Calculated properties

magnesium cadmium selenide MgCd2Se3 in P3m1, trigonal by GGA-PBEsol -> ΔH_f -0.78 eV per atom
AuAg in C2/m by r²SCAN -> electronic density of states near the Fermi level (within about 0.4 eV) 0.252 states/eV per atom, maximum phonon frequency at Γ (simulation cell) 152.4 cm-1
Ta2Si (ditantalum silicide) in P-3m1, trigonal, -3% biaxial strain in the (10-10) plane, other dimensions held by HSE (remark: without LO-TO splitting) -> highest phonon wavenumber at q = 0 (without LO–TO splitting) 477 cm-1
ZnS (zinc(II) sulfide) in P63mc, hexagonal, +3% biaxial strain in the (0001) plane by GGA-PBEsol -> static dielectric constant ε_0 9.6; vs measured: unstrained ZnS (F-43m): static permittivity = 8.9 (300 K, oscillator fit to infrared reflectivity)